DFT results

EAM (force field) run on Ti-Ta compound TiTa [Cmmm], +1% biaxial strain in the (001) plane finished: atomic volume = 18.1 Å3/atom
SevenNet-0 (machine-learned potential) run on cesium lanthanum aluminum germanide (CsLaAl2Ge2) [Pmm2], +1.2% biaxial strain in the (001) plane finished: atomic volume = 27.6 Å3/atom
r²SCAN run on Ti-Cu-Al compound Ti3Cu2Al [Pmmn] finished: atomic volume = 14.9 Å3/atom
PBEsol run on magnesium zinc oxide (Mg4Zn3O7) [R-3m], +2.25% uniaxial strain along [0001] finished: atomic volume = 9.6 Å3/atom
PBEsol run on ordered Hf0.5Ti0.5B [Pmc21], +2% uniaxial strain along [100] finished: atomic volume = 11.7 Å3/atom
r²SCAN run on Sc3YBN5 [R3m] finished: atomic volume = 10.8 Å3/atom
SevenNet-0 (machine-learned potential) run on ordered Si0.5Ge0.25Sn0.25 [R3m] finished: atomic volume = 24.4 Å3/atom
CHGNet 0.3.0 (machine-learned potential) run on cobalt boride (CoB) [Pnma], -1.5% biaxial strain in the (001) plane finished: atomic volume = 7.7 Å3/atom [experimental value: unstrained CoB (Pnma): volume = 7.86 Å³/atom (diffraction)]